Computed values

Crystal, Symmetry, Case, Theory, Remark, Volume [Å³ per atom], expt.
Zn4TeSSe2, I-4, 1 + 1 superlattice, DFT (PBEsol), -, 22.7, -
LaCePt8, P4/mmm, 1 + 1 superlattice, LDA+SOC, -, 17.9, -
Cu4Ge2TeSSe4, Cm, 1 + 1 superlattice, DFT (PBEsol), -, 21.4, -
KFeO3, Pm-3m, -, DFT (PBEsol), -, 10.8, -
Nb2Ru4TiAl, P4/mmm, 2 + 2 superlattice, PET-OMat-S (machine-learned potential), -, 15.1, -
Ti2MoRu4Ag, P4/mmm, -, MS-PBEl, -, 14.8, -
Li2TaNbO4, P-6m2, 3 + 3 superlattice, DFT (PBEsol), -, 9.4, -
SrCaAu2Bi2, P3m1, 2 + 2 superlattice, DFT (r2SCAN), -, 28.0, -
CaMgZn2O2S2, P3m1, 1 + 1 superlattice, DFT (PBEsol), -, 15.8, -
NbIrCo2, Ama2, -, DFT (PBEsol), -, 12.7, -
WFePt2, P4/mmm, -, DFT (r2SCAN), -, 14.6, -
HfZrTiAlN, Amm2, 1 + 1 superlattice, PET-OMat-S (machine-learned potential), -, 16.2, -
TaNi3AlGa, Pmmm, 1 + 1 superlattice, DFT (PBEsol), -, 12.5, -
ZrTiCo4, F-43m, -, DFT (r2SCAN), -, 12.6, -
Ir4GaSn2Pb, P-6m2, 1 + 1 superlattice, SCAN+rVV10, -, 18.6, -
Hf3N, R-3c, -, DFT (r2SCAN), -, 17.2, -
1T-GeS2, -, -, PET-OMAD-S+D3(BJ) (machine-learned potential), doubtful: it relaxed to a cell whose proportions differ from the given one's by over 8%, 18.1, GeS2 (I-42d): volume = 22.88 Å³/atom (diffraction)
HfZrNi2Cu2Al2, P-3m1, 2 + 2 superlattice, DFT (PBEsol), -, 14.5, -
V2RuPt, Pmmm, 2 + 2 superlattice, DFT (r2SCAN), -, 13.8, -
FeIr2Co, P4/mmm, -, SevenNet-0 (machine-learned potential), -, 12.8, -
Ba2CuAgSb2, P-6m2, 1 + 1 superlattice, DFT (r2SCAN), -, 30.7, -
LaAuCuGaSn, P4/nmm, 1 + 1 superlattice, DFT (PBEsol), -, 20.5, -
TiFeIrAl, F-43m, -, DFT (PBEsol), -, 13.0, -
La2Au8InAg, P-4m2, 2 + 2 superlattice, DFT (r2SCAN), -, 20.9, -